Computed values

compound; symmetry; system; functional; result; experiment
BaB6; Pm-3m; (100) surface; r²SCAN; work function 2.40 eV; work function 3.4 eV ((100) face, 300 K, field-emission retarding potential)
NbCo2As3; R-3m; -; r2SCAN+rVV10; energy of formation -0.24 eV per atom; -